According to PBE, FeGe(OH)$_{6}$ (space group No. 1) has a bulk elastic modulus of 75 GPa. As measured, FeGe(OH)6 (tetragonal stottite, P42/n) has a bulk modulus of 78.4 GPa (single crystal, 300 K, high-pressure single-crystal X-ray diffraction).